orthorhombic Fe3Co2 intermetallic [Fmmm, #69], -2% biaxial strain in the (100) plane by MACE-MPA-0 (machine-learned potential) → volume per atom 12 Å³/atom
CuAu-type In0.5Ga0.5As, +1.5% biaxial strain in the (001) plane by vdW-DF-C09 → strain energy per atom 3.050 meV atom⁻¹, average in-plane stress (tensile positive) 1.196 GPa
fluorite-type Al2Cu [Fm-3m], at 10 GPa by PBEsol (remark: without LO-TO splitting) → highest-frequency Γ mode without LO–TO splitting 333 1/cm
tetragonal BST50 [P4/mmm, #123], -2.4% uniaxial strain along [100] by PET-OMAD-S (machine-learned potential) → strain energy per atom 6.376 meV atom⁻¹, uniaxial tensile stress (negative in compression) -7.095 GPa
Sb2Ge3O9, free-standing 2D crystal, +1% uniaxial strain in its plane, at right angles to a shortest lattice vector by PBEsol → conduction-band effective mass 5.37 m_e
Mg2Cd4S3Se3 [P3m1], at 2 GPa by PBEsol → directionally averaged hole effective mass (harmonic mean) 0.381 m_e
orthorhombic indium silver selenide InAg3Se2 [Pmmm, #47] by PET-OMAD-S (machine-learned potential) → E_f 0.2 eV/atom
cubic EuAg3 intermetallic [Fm-3m, #225] by LDA → computed VBM–CBM gap 0.0 eV
orthorhombic lutetium lanthanum gallium oxide Lu3La3Ga2O10 [Fmm2, #42] by MACE-MPA-0 (machine-learned potential) → lowest optical phonon frequency at Γ (imaginary shown as negative) -166.2 1/cm
monoclinic PbGe3Se4 [Pm, #6], +1.5% biaxial strain in the (001) plane by B3LYP → computed lowest direct band-gap energy E_dir 1.976 eV
hexagonal LaPd2 intermetallic [P6/mmm, #191], +1% biaxial strain in the (0001) plane by PBE → average DOS within approximately ±0.2 eV of the Fermi level 0.567 states/eV per atom, average electron speed at the Fermi level 4.432 10⁵ m/s, strain energy per atom 2.087 meV atom⁻¹, average in-plane stress (tensile positive) 1.698 GPa
rhombohedral scandium zinc indium oxide ScZnInO4 [R3m, #160], -0.8% uniaxial strain along [11-20] by PBE0 → computed lowest direct band-gap energy E_dir 4.213 eV
tetragonal hafnium iron tin carbide Hf2Fe4SnC [P4/mmm, #123], on the lattice of Ti2Fe4SnC by r²SCAN → computed VBM–CBM gap 0.0 eV
hexagonal sodium niobium sulfide NaNbS2 [P63/mmc, #194], -2.25% biaxial strain in the (0001) plane by PBE (remark: without LO-TO splitting) → highest-frequency Γ mode without LO–TO splitting 419 1/cm
fcc nickel by rev-vdW-DF2 → average DOS within approximately ±0.2 eV of the Fermi level 1.681 states/eV per atom, average electron speed at the Fermi level 2.803 10⁵ m/s, spin polarization near the Fermi level -80.10 %, maximum site-projected spin moment 0.646 μ_B, Drude plasma energy ħω_p averaged over directions 7.070 eV, ρ × λ (directional average) 4.058 10⁻¹⁶ Ω m² [experiment: ordered moment = 0.62 μB (for Ni, neutron scattering), plasma energy = 4.88 eV (Drude fit by eye to infrared optical constants); Ni (Fm-3m): product of resistivity and mean free path = 18.3 10⁻¹⁶ Ω m² (film, 295 K, by Fuchs' model, Fuchs-Sondheimer fit of resistivity against thickness)]
trigonal gallium aluminum nitride Ga5AlN6 [P3m1, #156] by PET-OMAD-S (machine-learned potential) → volume per atom 11 Å³/atom